We ran DFT-LDA on Ir3Au [No. 166] (remark: without LO-TO splitting) and found that its highest optical phonon frequency at Γ is 212 1/cm.
We ran PET-OMat-S (machine-learned potential) on Hg2SiGePAs3 [No. 1] and found that its ΔE_f is 0.0 eV/atom.
We ran r2SCAN meta-GGA on TaNb3W2Zn2 [No. 107] and found that its ρ is 12.09 g cm⁻³, its average nearest-neighbor distance ⟨d_NN⟩ is 2.775 Å, its length of lattice vector a is 4.644 Å, its length of lattice vector c is 12.20 Å, its Nb–neighbour distance averaged over the 14 closest atoms is 2.962 Å and its Ta–neighbour distance averaged over the 14 closest atoms is 2.959 Å.
When trigonal GeSb4Te7 (+0.8% uniaxial deformation along [1-100]) is calculated with DFT-LDA, the wavenumber of the lowest-lying optical phonon at the Brillouin zone centre (negative if imaginary) is 20.85 1/cm.
We ran DFT (PBEsol) on Ba5La [No. 123] and found that its V/N is 52 Å³ per atom.
We ran DFT (PBEsol) on Sr2CuSn3 [No. 8] and found that its speed of sound (longitudinal, polycrystalline) is 3.391 km s⁻¹, its v_t (polycrystal) is 1.790 km s⁻¹ and its Debye temperature from elastic constants is 199.4 K.
We ran DFT (PBEsol) on Ti6InGa [P-6m2] (remark: without LO-TO splitting) and found that its highest optical phonon frequency at Γ is 277 1/cm.
We ran DFT-LDA on chalcopyrite CdSnAs2 (+1% uniaxial deformation along [110]) and found that its V/N is 27 Å³ per atom.
When Pb5CdS6 [No. 164] is calculated with SevenNet-l3i5 (machine-learned potential), the bulk modulus B_0 is 56 GPa.
When Hf3Zr3Rh4Cu2 [I4/mmm] is calculated with r2SCAN meta-GGA, the calculated VBM–CBM gap is 0.0 eV.
When AgCd2GaSe4 [I-4] is calculated with PET-OMat-S (machine-learned potential), the V/N is 28 Å³ per atom.
When Mg2TaO3 [No. 12] is calculated with PET-OMat-S (machine-learned potential), the V/N is 10 Å³ per atom.
When KZnP [No. 194] is calculated with TM, the V/N is 23 Å³ per atom. Experiment gives it a volume of 24.48 Å³/atom (diffraction).
When Ag2CdSiSe4 [No. 121] is calculated with PET-OMAD-S (machine-learned potential), the single-crystal elastic constant C44 is 20.65 GPa, the Poisson's ratio from the Hill-averaged bulk and shear moduli is 0.375, the speed of sound (longitudinal, polycrystalline) is 3.696 km s⁻¹, the v_t (polycrystal) is 1.654 km s⁻¹ and the Debye temperature from elastic constants is 190.1 K.
We ran HSE06 hybrid DFT on KAgO [No. 129] and found that its ΔE_f is -0.4 eV/atom.
When Al7P2As4Sb [No. 160] is calculated with vdW-DF-cx, the directionally averaged hole effective mass (harmonic mean) is 0.298 mₑ.
We ran rev-vdW-DF2 on LaPtGe2Sn [No. 107] and found that its mean density of states in a window of roughly ±0.2 eV centred on E_F is 0.284 states/eV per atom.
When Hf2Mo [P-3m1] is calculated with SevenNet-l3i5 (machine-learned potential), the single-crystal elastic constant C44 is 12.40 GPa, the Poisson's ratio from the Hill-averaged bulk and shear moduli is 0.463, the speed of sound (longitudinal, polycrystalline) is 3.344 km s⁻¹, the v_t (polycrystal) is 0.876 km s⁻¹ and the Debye temperature from elastic constants is 110.2 K.
When La2PdSi3 [No. 25] is calculated with optB88-vdW, the mean density of states in a window of roughly ±0.2 eV centred on E_F is 0.422 states/eV per atom.
When In2NSb [No. 160] is calculated with PET-MAD-S 1.6 (machine-learned potential), the V/N is 22 Å³ per atom.
We ran DFT (PBEsol) on NbVW [No. 129] and found that its bulk modulus B_0 is 224 GPa.
When Fe2Rh4SnPb [No. 65] is calculated with DFT (PBEsol), the mean density of states in a window of roughly ±0.4 eV centred on E_F is 0.855 states/eV per atom, the spin polarisation in the vicinity of the Fermi level is -59.97 %, the arithmetic mean of the Voigt and Reuss shear moduli is 67.32 GPa, the polycrystalline Young's modulus (Hill) is 181.1 GPa, the maximum phonon frequency at Γ (simulation cell) is 226.2 1/cm and the largest single-site spin moment (m_max) is 3.130 Bohr magnetons.
When Mg2Pd [P-3m1] is calculated with AM05, the ΔE_f is -0.5 eV/atom.
We ran WC on CuAg [No. 187] and found that its mean density of states in a window of roughly ±0.2 eV centred on E_F is 0.313 states/eV per atom and its mean Fermi velocity ⟨v_F⟩ is 11.02 10⁵ m/s.